orthorhombic CsO in Immm, no. 71 / PBEsol / lattice constant a: 4.289 Å / lattice constant b: 6.359 Å / lattice constant c: 7.446 Å / density: 4.870 g/cm³ / mean distance to the nearest neighbour: 2.205 Å; vs measured: a = 4.322, b = 6.43, c = 7.517 Å (diffraction, on the paper's own axes), density 4.7 g/cm³ (orthorhombic)